Simulation summary

formula & symmetry & system & method & calculated electronic band gap [eV] & experimental value \\
\hline
wurtzite ZnTe & P6_3mc & +3.38% shear strain between [0001] and [1-100] & evGW0@r2SCAN & 2.5 & ZnTe (P63mc): band gap = 2.3 eV (nanostructure, micro-photoluminescence of single nanowires at room temperature) \\
HfPd2 & Immm & on the lattice of TaPd2 & HSE06 & 0.0 & - \\